Calculated properties

Task: estimate the a learned potential, on a structure that the potential relaxed and DFT didn't result for CaFe7O12 in Im-3.
Answer: volume after relaxation with a machine-learning interatomic potential instead of DFT 10.07 A^3/atom, MLFF formation energy E_form of the MLFF-optimised structure without DFT re-optimisation -1.768 eV atom⁻¹ and energy relative to competing phases from a machine-learning potential, on a geometry optimized with the potential but not with DFT 114 meV atom⁻¹

Task: estimate the a learned potential, on a structure that the potential relaxed and DFT didn't result for calcium silicon nitride in I4̄2d, no. 122.
Answer: volume after relaxation with a machine-learning interatomic potential instead of DFT 11.91 A^3/atom, MLFF formation energy E_form of the MLFF-optimised structure without DFT re-optimisation -1.372 eV atom⁻¹ and energy relative to competing phases from a machine-learning potential, on a geometry optimized with the potential but not with DFT -54 meV atom⁻¹
As measured, CaSiN2 (Pbca) has a volume of 12.11 Å³/atom (150 K, diffraction).

Task: estimate the a learned potential, on a structure that the potential relaxed and DFT didn't result for Li₁₄Si₃O₁₃ in C2, no. 5.
Answer: volume after relaxation with a machine-learning interatomic potential instead of DFT 9.13 A^3/atom, MLFF formation energy E_form of the MLFF-optimised structure without DFT re-optimisation -2.559 eV atom⁻¹ and energy relative to competing phases from a machine-learning potential, on a geometry optimized with the potential but not with DFT 64 meV atom⁻¹

Q: What does a learned potential, on a structure that the potential relaxed and DFT didn't give for MnCrPO5 in C2/c?
A: The volume after relaxation with a machine-learning interatomic potential instead of DFT is 11.03 A^3/atom, the MLFF formation energy E_form of the MLFF-optimised structure without DFT re-optimisation is -2.423 eV atom⁻¹ and the energy relative to competing phases from a machine-learning potential, on a geometry optimized with the potential but not with DFT is 40 meV atom⁻¹.

Q: What does a learned potential, on a structure that the potential relaxed and DFT didn't give for Mn₅Na₃O₁₂ in R3m, no. 160?
A: The volume after relaxation with a machine-learning interatomic potential instead of DFT is 13.93 A^3/atom, the MLFF formation energy E_form of the MLFF-optimised structure without DFT re-optimisation is -1.669 eV atom⁻¹ and the energy relative to competing phases from a machine-learning potential, on a geometry optimized with the potential but not with DFT is 224 meV atom⁻¹.

Task: estimate the a learned potential, on a structure that the potential relaxed and DFT didn't result for GaCo₂Li₂Ge in P3m1, no. 156.
Answer: volume after relaxation with a machine-learning interatomic potential instead of DFT 11.98 A^3/atom, MLFF formation energy E_form of the MLFF-optimised structure without DFT re-optimisation -0.219 eV atom⁻¹ and energy relative to competing phases from a machine-learning potential, on a geometry optimized with the potential but not with DFT 89 meV atom⁻¹

Q: What does a learned potential, on a structure that the potential relaxed and DFT didn't give for Ru₈K₄P₉ in C2/m, no. 12?
A: The volume after relaxation with a machine-learning interatomic potential instead of DFT is 19.31 A^3/atom, the MLFF formation energy E_form of the MLFF-optimised structure without DFT re-optimisation is -0.531 eV atom⁻¹ and the energy relative to competing phases from a machine-learning potential, on a geometry optimized with the potential but not with DFT is 65 meV atom⁻¹.

Task: estimate the a learned potential, on a structure that the potential relaxed and DFT didn't result for K3MnSe4 in P-3.
Answer: volume after relaxation with a machine-learning interatomic potential instead of DFT 39.06 A^3/atom, MLFF formation energy E_form of the MLFF-optimised structure without DFT re-optimisation -0.895 eV atom⁻¹ and energy relative to competing phases from a machine-learning potential, on a geometry optimized with the potential but not with DFT 203 meV atom⁻¹

Q: What does a learned potential, on a structure that the potential relaxed and DFT didn't give for NdO₅H₇ in Pnma, no. 62?
A: The volume after relaxation with a machine-learning interatomic potential instead of DFT is 8.88 A^3/atom, the MLFF formation energy E_form of the MLFF-optimised structure without DFT re-optimisation is -1.602 eV atom⁻¹ and the energy relative to competing phases from a machine-learning potential, on a geometry optimized with the potential but not with DFT is 62 meV atom⁻¹.

Task: estimate the a learned potential, on a structure that the potential relaxed and DFT didn't result for Li₅NaB₂N₄ in P1̄, no. 2.
Answer: volume after relaxation with a machine-learning interatomic potential instead of DFT 10.16 A^3/atom, MLFF formation energy E_form of the MLFF-optimised structure without DFT re-optimisation -0.856 eV atom⁻¹ and energy relative to competing phases from a machine-learning potential, on a geometry optimized with the potential but not with DFT 31 meV atom⁻¹

Q: What does a learned potential, on a structure that the potential relaxed and DFT didn't give for SnRu₂Fe₂Ti₂Sb in R3̄m, no. 166?
A: The volume after relaxation with a machine-learning interatomic potential instead of DFT is 14.48 A^3/atom, the MLFF formation energy E_form of the MLFF-optimised structure without DFT re-optimisation is -0.397 eV atom⁻¹ and the energy relative to competing phases from a machine-learning potential, on a geometry optimized with the potential but not with DFT is 82 meV atom⁻¹.

Task: estimate the a learned potential, on a structure that the potential relaxed and DFT didn't result for MnReMo₆ in R3̄m, no. 166.
Answer: volume after relaxation with a machine-learning interatomic potential instead of DFT 15.08 A^3/atom, MLFF formation energy E_form of the MLFF-optimised structure without DFT re-optimisation 0.065 eV atom⁻¹ and energy relative to competing phases from a machine-learning potential, on a geometry optimized with the potential but not with DFT 70 meV atom⁻¹

Q: What does a learned potential, on a structure that the potential relaxed and DFT didn't give for Cu₄Li₂Ge₃ in P3̄m1, no. 164?
A: The volume after relaxation with a machine-learning interatomic potential instead of DFT is 13.38 A^3/atom, the MLFF formation energy E_form of the MLFF-optimised structure without DFT re-optimisation is -0.059 eV atom⁻¹ and the energy relative to competing phases from a machine-learning potential, on a geometry optimized with the potential but not with DFT is 118 meV atom⁻¹.

Task: estimate the a learned potential, on a structure that the potential relaxed and DFT didn't result for NbMgNa₃O₅ in P1̄, no. 2.
Answer: volume after relaxation with a machine-learning interatomic potential instead of DFT 11.20 A^3/atom

Task: estimate the a learned potential, on a structure that the potential relaxed and DFT didn't result for Al₄InCo₂ in Cmcm, no. 63.
Answer: volume after relaxation with a machine-learning interatomic potential instead of DFT 14.50 A^3/atom, MLFF formation energy E_form of the MLFF-optimised structure without DFT re-optimisation -0.325 eV atom⁻¹ and energy relative to competing phases from a machine-learning potential, on a geometry optimized with the potential but not with DFT 84 meV atom⁻¹

Task: estimate the a learned potential, on a structure that the potential relaxed and DFT didn't result for CoLi₃GeO₅ in Cm, no. 8.
Answer: volume after relaxation with a machine-learning interatomic potential instead of DFT 8.00 A^3/atom, MLFF formation energy E_form of the MLFF-optimised structure without DFT re-optimisation -2.018 eV atom⁻¹ and energy relative to competing phases from a machine-learning potential, on a geometry optimized with the potential but not with DFT 65 meV atom⁻¹

Task: estimate the a learned potential, on a structure that the potential relaxed and DFT didn't result for CuLi₂Si₂ in R3̄m, no. 166.
Answer: volume after relaxation with a machine-learning interatomic potential instead of DFT 13.07 A^3/atom, MLFF formation energy E_form of the MLFF-optimised structure without DFT re-optimisation -0.021 eV atom⁻¹ and energy relative to competing phases from a machine-learning potential, on a geometry optimized with the potential but not with DFT 179 meV atom⁻¹

Q: What does a learned potential, on a structure that the potential relaxed and DFT didn't give for Mo₂VC₂ in Pnma, no. 62?
A: The volume after relaxation with a machine-learning interatomic potential instead of DFT is 10.96 A^3/atom, the MLFF formation energy E_form of the MLFF-optimised structure without DFT re-optimisation is -0.278 eV atom⁻¹ and the energy relative to competing phases from a machine-learning potential, on a geometry optimized with the potential but not with DFT is 27 meV atom⁻¹.

Q: What does a learned potential, on a structure that the potential relaxed and DFT didn't give for Al₃BeNi₃ in R3̄, no. 148?
A: The volume after relaxation with a machine-learning interatomic potential instead of DFT is 11.42 A^3/atom, the MLFF formation energy E_form of the MLFF-optimised structure without DFT re-optimisation is -0.522 eV atom⁻¹ and the energy relative to competing phases from a machine-learning potential, on a geometry optimized with the potential but not with DFT is 68 meV atom⁻¹.

Q: What does a learned potential, on a structure that the potential relaxed and DFT didn't give for LaB₂N₃ in Cmc2₁, no. 36?
A: The volume after relaxation with a machine-learning interatomic potential instead of DFT is 12.26 A^3/atom, the MLFF formation energy E_form of the MLFF-optimised structure without DFT re-optimisation is -1.349 eV atom⁻¹ and the energy relative to competing phases from a machine-learning potential, on a geometry optimized with the potential but not with DFT is 86 meV atom⁻¹.

Task: estimate the a learned potential, on a structure that the potential relaxed and DFT didn't result for Y2P5 in Cmcm.
Answer: volume after relaxation with a machine-learning interatomic potential instead of DFT 18.63 A^3/atom, MLFF formation energy E_form of the MLFF-optimised structure without DFT re-optimisation -0.614 eV atom⁻¹ and energy relative to competing phases from a machine-learning potential, on a geometry optimized with the potential but not with DFT 463 meV atom⁻¹

Task: estimate the a learned potential, on a structure that the potential relaxed and DFT didn't result for aluminum metaborate in C2/c, no. 15.
Answer: volume after relaxation with a machine-learning interatomic potential instead of DFT 9.07 A^3/atom, MLFF formation energy E_form of the MLFF-optimised structure without DFT re-optimisation -2.842 eV atom⁻¹ and energy relative to competing phases from a machine-learning potential, on a geometry optimized with the potential but not with DFT 62 meV atom⁻¹

Task: estimate the a learned potential, on a structure that the potential relaxed and DFT didn't result for Ba₂Ge₅S₁₂ in P1, no. 1.
Answer: volume after relaxation with a machine-learning interatomic potential instead of DFT 23.39 A^3/atom, MLFF formation energy E_form of the MLFF-optimised structure without DFT re-optimisation -0.869 eV atom⁻¹ and energy relative to competing phases from a machine-learning potential, on a geometry optimized with the potential but not with DFT 70 meV atom⁻¹

Q: What does a learned potential, on a structure that the potential relaxed and DFT didn't give for OsLiO₄ in C2/m, no. 12?
A: The volume after relaxation with a machine-learning interatomic potential instead of DFT is 10.36 A^3/atom, the MLFF formation energy E_form of the MLFF-optimised structure without DFT re-optimisation is -1.218 eV atom⁻¹ and the energy relative to competing phases from a machine-learning potential, on a geometry optimized with the potential but not with DFT is 54 meV atom⁻¹.

Task: estimate the a learned potential, on a structure that the potential relaxed and DFT didn't result for SbBO₄ in Pmn2₁, no. 31.
Answer: volume after relaxation with a machine-learning interatomic potential instead of DFT 9.08 A^3/atom, MLFF formation energy E_form of the MLFF-optimised structure without DFT re-optimisation -1.865 eV atom⁻¹ and energy relative to competing phases from a machine-learning potential, on a geometry optimized with the potential but not with DFT 137 meV atom⁻¹

Task: estimate the a learned potential, on a structure that the potential relaxed and DFT didn't result for KLi6AsS2 in R-3m.
Answer: volume after relaxation with a machine-learning interatomic potential instead of DFT 16.36 A^3/atom, MLFF formation energy E_form of the MLFF-optimised structure without DFT re-optimisation -1.183 eV atom⁻¹ and energy relative to competing phases from a machine-learning potential, on a geometry optimized with the potential but not with DFT 48 meV atom⁻¹

Q: What does a learned potential, on a structure that the potential relaxed and DFT didn't give for Na4SiO4 in I-42m?
A: The volume after relaxation with a machine-learning interatomic potential instead of DFT is 12.20 A^3/atom, the MLFF formation energy E_form of the MLFF-optimised structure without DFT re-optimisation is -2.234 eV atom⁻¹ and the energy relative to competing phases from a machine-learning potential, on a geometry optimized with the potential but not with DFT is 146 meV atom⁻¹.
Experimentally, Na4SiO4 (P-1) has a volume of 12.71 Å³/atom (diffraction). Experimentally, Na4SiO4 (monoclinic) has a formation enthalpy of -2106 kJ/mol, or -2.425 eV/atom (298 K).

Task: estimate the a learned potential, on a structure that the potential relaxed and DFT didn't result for MgNiGe in P4122.
Answer: volume after relaxation with a machine-learning interatomic potential instead of DFT 14.75 A^3/atom, MLFF formation energy E_form of the MLFF-optimised structure without DFT re-optimisation -0.297 eV atom⁻¹ and energy relative to competing phases from a machine-learning potential, on a geometry optimized with the potential but not with DFT 78 meV atom⁻¹
As measured, MgNiGe (Pnma) has a volume of 15.25 Å³/atom (293 K, diffraction).

Task: estimate the a learned potential, on a structure that the potential relaxed and DFT didn't result for Cu₂LaAs₂ in P3̄m1, no. 164.
Answer: volume after relaxation with a machine-learning interatomic potential instead of DFT 20.06 A^3/atom, MLFF formation energy E_form of the MLFF-optimised structure without DFT re-optimisation -0.693 eV atom⁻¹ and energy relative to competing phases from a machine-learning potential, on a geometry optimized with the potential but not with DFT 104 meV atom⁻¹

Task: estimate the a learned potential, on a structure that the potential relaxed and DFT didn't result for ZrLaF₇ in Cmcm, no. 63.
Answer: volume after relaxation with a machine-learning interatomic potential instead of DFT 19.50 A^3/atom, MLFF formation energy E_form of the MLFF-optimised structure without DFT re-optimisation -4.105 eV atom⁻¹ and energy relative to competing phases from a machine-learning potential, on a geometry optimized with the potential but not with DFT 105 meV atom⁻¹

Task: estimate the a learned potential, on a structure that the potential relaxed and DFT didn't result for NaRhTiO4 in Cmc21.
Answer: volume after relaxation with a machine-learning interatomic potential instead of DFT 10.36 A^3/atom, MLFF formation energy E_form of the MLFF-optimised structure without DFT re-optimisation -2.131 eV atom⁻¹ and energy relative to competing phases from a machine-learning potential, on a geometry optimized with the potential but not with DFT 46 meV atom⁻¹

Task: estimate the a learned potential, on a structure that the potential relaxed and DFT didn't result for FeAl2Si2 in P4bm.
Answer: volume after relaxation with a machine-learning interatomic potential instead of DFT 14.02 A^3/atom, MLFF formation energy E_form of the MLFF-optimised structure without DFT re-optimisation 0.037 eV atom⁻¹ and energy relative to competing phases from a machine-learning potential, on a geometry optimized with the potential but not with DFT 261 meV atom⁻¹